DFT results

crystal; theory; density [g/cm³]; average nearest-neighbor distance ⟨dNN⟩ [Å]; a [Å]; cell length c [Å]; ⟨d⟩ from the P site to its 4 NNs [Å]; experiment
hexagonal gallium phosphide; DFT-PBEsol; 4.163; 2.351; 3.832; 6.317; 2.354; "GaP (P63mc): a = 3.839, c = 6.34 Å (nanostructure, powder X-ray diffraction); GaP (zincblende, F-43m): density 4.13 g/cm³ (300 K)"